DFT results

As measured, unstrained SiO2 (P42/mnm) has an optical gap of 8.75 eV (single crystal, 290 K, optical absorption threshold).
Task: estimate the HSE06@PBE result for silica (SiO2) in Pna21 (+3% [001] uniaxial strain).
Answer: calculated minimum direct band gap 7.303 eV

As measured, unstrained CuCl (F-43m) has a band gap of 3.42 eV (single crystal, direct).
Task: estimate the B3LYP result for β-copper(I) chloride ((0001) in-plane biaxial strain of +1%).
Answer: calculated minimum direct band gap 2.023 eV

Task: estimate the DFT (LDA) result for GeSi9 in I-4m2.
Answer: calculated minimum direct band gap 0.431 eV

Task: estimate the GW (G0W0 from PBE) result for Li4CaSe2I2 in P4/mmm.
Answer: calculated minimum direct band gap 4.562 eV

Q: What does PBE+D3(BJ) give for InAl3O6 in Cm ((001) in-plane biaxial strain of +1%)?
A: The calculated minimum direct band gap is 3.103 eV.

Task: estimate the mBJ result for Ca2ZrTiO6 in P4/mmm.
Answer: calculated minimum direct band gap 3.541 eV

Task: estimate the mBJ result for MgCd2Se3 in P21 (uniaxial ε_[010] = +1%, ε⊥ = 0).
Answer: calculated minimum direct band gap 2.463 eV

Task: estimate the GW (G0W0 from LDA) result for HZO (HfZrO4) in P-4m2 (+0.8% [001] uniaxial strain).
Answer: calculated minimum direct band gap 6.232 eV

Q: What does PBE0 give for BC2N in P2221?
A: The calculated minimum direct band gap is 4.100 eV.

As measured, RbF (Fm-3m) has a band gap of 10.3 eV (NaCl structure).
Q: What does HSE06@PBE give for rubidium fluoride (RbF) in Fm-3m?
A: The calculated minimum direct band gap is 8.388 eV.

Task: estimate the HSE06@PBE result for Cs2AgYCl6 in Fm-3m (+3% [001] uniaxial strain).
Answer: calculated minimum direct band gap 5.805 eV

Task: estimate the PBE+D3(BJ) result for Al2InGa3As6 in P31m ((0001) in-plane biaxial strain of +0.8%).
Answer: calculated minimum direct band gap 0.399 eV

Measurements on unstrained GaAs (cubic, F-43m) find a band gap of 1.42 eV (direct).
Task: estimate the GW (G0W0 from PBE) result for cubic gallium arsenide ((110) in-plane biaxial strain of +1%).
Answer: calculated minimum direct band gap 0.789 eV

Experimentally, Zr3N4 (cubic Th3P4 type, I-43d) has a band gap of 1.6 eV (direct; spectroscopy combined with theory, soft X-ray spectroscopy).
Q: What does HSE06@PBE give for Zr3N4 in Fd-3m?
A: The calculated minimum direct band gap is 1.900 eV.

As measured, InGaO3 (C2/m) has a band gap of 3.3 eV (β-Ga2O3 type, approximate).
Q: What does HSE06@PBE give for monoclinic InGaO3 in C2/m?
A: The calculated minimum direct band gap is 3.421 eV.

Q: What does DFT-PBEsol give for Hf3ZrO8 in Amm2 (+3% uniaxial strain along [001], other dimensions held)?
A: The calculated minimum direct band gap is 4.487 eV.

Task: estimate the HSE06@PBE result for Ta3SbO10 in Pm.
Answer: calculated minimum direct band gap 3.161 eV

Q: What does HSE06@PBE give for Ca4PdO6 in R-3c (-3.6% biaxial strain in the (0001) plane, other dimensions held)?
A: The calculated minimum direct band gap is 3.613 eV.

Task: estimate the DFT-PBE result for yttrium oxyiodide (YOI) in P4/nmm.
Answer: calculated minimum direct band gap 3.649 eV

As measured, Zn0.8Mg0.2O (alloy, Fm-3m) has a smallest direct gap of 4.73 eV (film, abstract says band gap).
Q: What does HSE06@PBE give for MgZn4O5 in Imm2 (+2.4% [010] uniaxial strain)?
A: The calculated minimum direct band gap is 2.858 eV.

Task: estimate the HSE06@PBE result for Zn2SSe in P3m1.
Answer: calculated minimum direct band gap 2.482 eV

Q: What does GW (G0W0 from PBE) give for Li3SrInTe4 in P-43m?
A: The calculated minimum direct band gap is 2.059 eV.

Task: estimate the HSE06@PBE result for Zn2SiGeN4 in Pc ((001) in-plane biaxial strain of +1%).
Answer: calculated minimum direct band gap 4.126 eV

Task: estimate the DFT (LDA) result for a sheet of BiSbSeTe2.
Answer: calculated minimum direct band gap 0.932 eV

When SbNbO4 (Pna21) is measured, the band gap is 3.1 eV (powder).
Q: What does r2SCAN+rVV10 give for stibiocolumbite (SbNbO4)?
A: The calculated minimum direct band gap is 3.046 eV.

Q: What does DFT-r2SCAN give for HfZr3S8 in I-42m?
A: The calculated minimum direct band gap is 1.483 eV.

Task: estimate the DFT-HSE06 result for La4N2S3 in Pnnm.
Answer: calculated minimum direct band gap 2.544 eV

Task: estimate the DFT-PBEsol result for Si2GeO6 in C222 ((100) in-plane biaxial strain of +3%, no out-of-plane cell relaxation).
Answer: calculated minimum direct band gap 3.971 eV

Q: What does HSE06@PBE give for CdZn7S8 in P3m1 (+1.8% shear strain between [0001] and [1-100])?
A: The calculated minimum direct band gap is 2.567 eV.

Q: What does HSE06@PBE give for Ba4Hf3ZrS12 in P-1 (-3% uniaxial strain along [001], other dimensions held)?
A: The calculated minimum direct band gap is 2.107 eV.

Q: What does PBE+D3(BJ) give for CaH2O2 in P-3m1 (+4.5% biaxial strain in the (0001) plane)?
A: The calculated minimum direct band gap is 3.952 eV.

Q: What does GW (G0W0 from PBE) give for NaAgCl2 in P4/mmm ((110) in-plane biaxial strain of +2.4%)?
A: The calculated minimum direct band gap is 5.253 eV.